Within HSE, Sn3HfSSe7 (Cm) is found to have a calculated smallest direct gap of 0.999 eV. Mg2Ga6N (Fm-3m) was studied in WC, where its calculated E_g equals 0.0 eV. Within r²SCAN, Na3NbS2Se2 (Cmm2) is found to have a m_e* of 2.33 m0. BiTe (Fm-3m) was studied in HSE, where its density of states N(E) averaged over approximately E_F ± 0.2 eV equals 0.722 states/eV per atom. Within PBEsol+U, Sr3MoO6 (C2/m) (P = 20 GPa) is found to have a lowest photon energy hν with α ≥ 10 μm⁻¹ of 3.381 eV, a R(589 nm) of 17.34 %, a RI at 589 nm of 2.427, an imaginary refractive index (589 nm) of 0.000, a RI at 193 nm of 2.005 and an imaginary refractive index (193 nm) of 0.248. Within evGW0@r²SCAN, PbSnCdSe3 (Imm2) is found to have a calculated E_g of 0.4 eV. Within HSE, Sr2SiGeH12 (R-3m) (+1.2% (0001) biaxial strain) is found to have a mean atomic volume of 10 Å³/atom. La2CdO4 (Cmce) was studied in WC (remark: doubtful), where its directional harmonic mean hole mass ⟨1/m_h*⟩⁻¹ equals 0.809 m0. Within M11-L, Li2O8IBr (I-4m2) is found to have a m_e* of 0.76 m0. Within PET-OMat-S (machine-learned potential), CoRhNi4Zn2C2 (I4/mmm) is found to have a B_0 of 201 GPa. SrCuO2 (Cmcm) (P = 15 GPa) was studied in r²SCAN, where its density of states N(E) averaged over approximately E_F ± 0.2 eV equals 0.161 states/eV per atom. Within r²SCAN, Rh4Pt (R-3m) (remark: doubtful: it includes the strain energy of another functional's geometry) is found to have an E_f of 0.0 eV/atom. MoPtAgAl (F-43m) was studied in LDA (VWN), where its density of states N(E) averaged over approximately E_F ± 0.2 eV equals 1.227 states/eV per atom, its average Fermi velocity equals 2.056 10⁵ m/s, its spin polarization near the Fermi level equals 17.66 % and its maximum local spin moment equals 0.580 μ_B. InAl2GaP3Sb (Ima2) was studied in PBEsol+D3(BJ) (remark: doubtful: it includes the strain energy of another functional's geometry), where its E_f equals -0.2 eV/atom. Mg3SSeTe (Imm2) was studied in GGA-PBEsol, where its density equals 3.192 g cm⁻³, its mean nearest-neighbour distance equals 2.559 Å, its lattice parameter a equals 4.273 Å, its b lattice parameter equals 4.277 Å, its c-axis lattice parameter equals 17.74 Å and its ⟨d_NN⟩ (Mg site, 4-fold coordination) equals 2.603 Å. Pd2Pb3 (P63/mmc) was studied in GGA-PBEsol, where its density equals 11.80 g cm⁻³, its mean nearest-neighbour distance equals 2.804 Å, its lattice parameter a equals 4.508 Å, its c-axis lattice parameter equals 13.34 Å and its first-shell ⟨d⟩ at the Pb site equals 2.982 Å. InBN2 (R3m) was studied in r²SCAN, where its directional harmonic mean hole mass ⟨1/m_h*⟩⁻¹ equals 0.359 m0. Within PET-OMat-S (machine-learned potential), MnCo2Al (P42/mmc) is found to have a mean atomic volume of 12 Å³/atom. Experimentally, PbCl2 (Pnma) has a band gap of 4.86 eV (probably a direct gap, at an unstated temperature, from optical spectra, on microcrystals embedded in NaCl). Within GW (G0W0@HSE06), cotunnite (PbCl2) (Pnma) is found to have a calculated E_g of 5.7 eV. Within HSE, Sc4PtNi2Al (R-3m) (-0.5% (0001) biaxial strain) is found to have a mean atomic volume of 17 Å³/atom. Within r²SCAN, Sr2CrNbO6 (Fm-3m) (antiferromagnetic order between adjacent (001) planes) is found to have a density of 5.626 g cm⁻³ and a mean nearest-neighbour distance of 2.134 Å. Sr3CaO (Pm-3m) was studied in r²SCAN, where its B_0 equals 27 GPa. Fe5Ga (C2/m) (in the ferromagnetic phase) was studied in MS0, where its density of states N(E) averaged over approximately E_F ± 0.2 eV equals 0.484 states/eV per atom, its spin polarization near the Fermi level equals 19.38 % and its maximum local spin moment equals 2.404 μ_B. Within LDA, O (P41212) (P = 2 GPa) is found to have a mean atomic volume of 12 Å³/atom. In3B2Sb5 (I-4m2) was studied in r²SCAN, where its density equals 5.861 g cm⁻³, its mean nearest-neighbour distance equals 2.591 Å, its lattice parameter a equals 4.209 Å, its c-axis lattice parameter equals 31.18 Å and its ⟨d_NN⟩ (In site, 4-fold coordination) equals 2.770 Å. When C8H10N2O6 (P1) is measured, a = 4.918, b = 5.49, c = 9.532 Å (293 K, X-ray diffraction, on the paper's own axes). Within r²SCAN+D3(BJ), C8H10N2O6 (P1) ([100] axis strained uniaxially by +1.2%) is found to have a lattice parameter a of 4.888 Å, a b lattice parameter of 5.276 Å, a c-axis lattice parameter of 9.432 Å, a density of 1.637 g cm⁻³, a mean nearest-neighbour distance of 1.101 Å and a shortest bond length from H to its first coordination sphere of 0.978 Å. LaNiRuSn2 (P4/nmm) was studied in PET-OMat-S (machine-learned potential), where its elastic stiffness constant C44 equals 25.08 GPa, its Poisson's ratio (Hill) equals 0.355, its speed of sound (longitudinal, polycrystalline) equals 4.093 km/s, its S-wave velocity of the polycrystalline material equals 1.943 km/s and its θ_D from the mean sound velocity equals 234.6 K. Within r²SCAN, CaTl2Bi2 (I4/mmm) is found to have an E_f of -0.3 eV/atom. Measurements on TaV2 (Fd-3m) find a Poisson's ratio of 0.375 (300 K, resonant ultrasound spectroscopy) and a Debye temperature of 295 K (polycrystal, from elastic constants, resonant ultrasound spectroscopy). TaV2 Laves phase (Fd-3m) was studied in LDA, where its Poisson's ratio (Hill) equals 0.415, its speed of sound (longitudinal, polycrystalline) equals 5.035 km/s, its S-wave velocity of the polycrystalline material equals 1.915 km/s and its θ_D from the mean sound velocity equals 266.8 K. Within HSE03, CoGe2 (C2/m) is found to have a mean atomic volume of 14 Å³/atom. Fe13CoIr2 (P4/mmm) was studied in MACE-MPA-0 (machine-learned potential), where its mean atomic volume equals 12 Å³/atom. CsH3Cu2S2O10 (C2/m) was studied in SevenNet-0 (machine-learned potential), where its Voigt–Reuss–Hill shear modulus equals 12.38 GPa, its Hill-averaged Young's modulus equals 30.83 GPa, its Poisson's ratio (Hill) equals 0.245, its speed of sound (longitudinal, polycrystalline) equals 3.332 km/s, its S-wave velocity of the polycrystalline material equals 1.937 km/s and its θ_D from the mean sound velocity equals 267.9 K.